Simulation summary

| Crystal | Space group | System | experiment | Theory | Result |
|---|---|---|---|---|---|
| titanium monosilicide (TiSi) | Cmmm, no. 65 | +3% biaxial strain in the (010) plane | unstrained TiSi (orthorhombic, Pnma): density = 4.34 g/cm³ (printed as specific gravity) | GGA-PBEsol | unit-cell parameter a 3.744 Å; lattice parameter b 3.918 Å; cell parameter along the c axis 3.903 Å; crystallographic density D_x 4.407 g/cm^3; mean nearest-neighbor separation 2.704 Å; distance from titanium to the closest atom in its first coordination shell 2.704 Å |
| YbGePCl | R3m, no. 160 | +0.8% biaxial strain in the (0001) plane | - | rev-vdW-DF2 | unit-cell parameter a 3.842 Å; cell parameter along the c axis 22.55 Å; crystallographic density D_x 5.395 g/cm^3; mean nearest-neighbor separation 2.618 Å; distance from ytterbium to the closest atom in its first coordination shell 2.690 Å; maximum first-shell Yb–neighbour separation r_max 2.855 Å |
| Ru2GeSi | P4/mmm | at 8 GPa | - | GGA-PBE | unit-cell parameter a 2.948 Å; cell parameter along the c axis 5.936 Å; crystallographic density D_x 9.746 g/cm^3; mean nearest-neighbor separation 2.544 Å; Ru-site bond length averaged over the 13 nearest neighbours 2.702 Å |
| Cu3Zn2 | R-3m | - | - | GGA-PBE | unit-cell parameter a 2.642 Å; cell parameter along the c axis 32.34 Å; crystallographic density D_x 8.193 g/cm^3; mean nearest-neighbor separation 2.587 Å; distance from copper to the closest atom in its first coordination shell 2.558 Å; maximum first-shell Cu–neighbour separation r_max 2.642 Å |
| Dy2VSe5 (dysprosium vanadium selenide) | Pbam, no. 55 | - | - | GGA-PBE | unit-cell parameter a 8.115 Å; lattice parameter b 11.58 Å; cell parameter along the c axis 3.834 Å |
| MoMn3O8 (molybdenum manganese oxide) | P2/m, no. 10 | +2% biaxial strain in the (001) plane | - | GGA-PBE | unit-cell parameter a 4.639 Å; lattice parameter b 2.927 Å; cell parameter along the c axis 8.910 Å; crystallographic density D_x 5.336 g/cm^3; mean nearest-neighbor separation 1.920 Å; distance from manganese to the closest atom in its first coordination shell 1.891 Å |
| SnGe2 (tin germanide) | C2/m, no. 12 | +1% biaxial strain in the (001) plane | - | GGA-PBEsol | unit-cell parameter a 14.08 Å; lattice parameter b 4.260 Å; cell parameter along the c axis 5.948 Å; crystallographic density D_x 5.435 g/cm^3; mean nearest-neighbor separation 2.531 Å; distance from tin to the closest atom in its first coordination shell 2.637 Å |
| GeSi4C4Sn | P3m1 | at 4 GPa | - | rev-vdW-DF2 | unit-cell parameter a 3.067 Å; cell parameter along the c axis 15.79 Å; crystallographic density D_x 4.540 g/cm^3; mean nearest-neighbor separation 1.971 Å; distance from germanium to the closest atom in its first coordination shell 2.476 Å; maximum first-shell Ge–neighbour separation r_max 2.476 Å |
| magnesium thiochromite (MgCr2S4) | Fd-3m, no. 227 | - | a = 10.143 Å (powder) | r²SCAN | unit-cell parameter a 10.17 Å; crystallographic density D_x 3.239 g/cm^3; mean nearest-neighbor separation 2.422 Å |
| CrCS | Pmn21 | -1.5% uniaxial strain along [001] | - | GGA-PBEsol | unit-cell parameter a 2.897 Å; lattice parameter b 5.269 Å; cell parameter along the c axis 4.208 Å; crystallographic density D_x 4.967 g/cm^3; mean nearest-neighbor separation 1.796 Å; distance from sulfur to the closest atom in its first coordination shell 1.711 Å |
| scandium orthoniobate (ScNbO4) | P-4m2, no. 115 | at 6 GPa | - | GGA-PBEsol | unit-cell parameter a 3.455 Å; cell parameter along the c axis 5.074 Å; crystallographic density D_x 5.534 g/cm^3; mean nearest-neighbor separation 1.998 Å; distance from niobium to the closest atom in its first coordination shell 1.965 Å; maximum first-shell Nb–neighbour separation r_max 1.965 Å |
| Mo4Se3Te5 | Pm, no. 6 | - | - | r2SCAN+D3(BJ) | unit-cell parameter a 6.102 Å; lattice parameter b 3.411 Å; cell parameter along the c axis 13.70 Å; crystallographic density D_x 7.332 g/cm^3; mean nearest-neighbor separation 2.652 Å; lattice angle β of the conventional cell 90.27 degrees |
| AgAlTe2 | I-42d | - | a = 6.309, c = 11.85 Å (chalcopyrite, 298 K) | GGA-PBEsol | unit-cell parameter a 6.273 Å; cell parameter along the c axis 12.11 Å; crystallographic density D_x 5.436 g/cm^3; mean nearest-neighbor separation 2.659 Å |
| Nb7MoN8 (niobium molybdenum nitride) | Pmm2, no. 25 | - | - | GGA-PBE | unit-cell parameter a 2.972 Å; lattice parameter b 11.13 Å; cell parameter along the c axis 5.145 Å; crystallographic density D_x 8.374 g/cm^3; mean nearest-neighbor separation 2.199 Å; distance from nitrogen to the closest atom in its first coordination shell 2.182 Å |
| InGaAl2O6 | R3 | -1.5% biaxial strain in the (0001) plane | - | GGA-PBEsol | unit-cell parameter a 4.933 Å; cell parameter along the c axis 13.71 Å; crystallographic density D_x 5.769 g/cm^3; mean nearest-neighbor separation 1.896 Å; distance from oxygen to the closest atom in its first coordination shell 1.852 Å; maximum first-shell O–neighbour separation r_max 2.123 Å |
| C15 Al2Sc | - | +1.5% uniaxial strain along [111] | unstrained Al2Sc (Cu2Mg type, Fd-3m): a = 7.58 Å; unstrained Al2Sc (Fd-3m): density = 3.017 g/cm³ (X-ray density) | GGA-PBEsol | unit-cell parameter a 7.549 Å; crystallographic density D_x 3.055 g/cm^3; mean nearest-neighbor separation 2.812 Å; distance from scandium to the closest atom in its first coordination shell 3.114 Å; maximum first-shell Sc–neighbour separation r_max 3.297 Å; ⟨ε_⊥⟩ -0.304 % |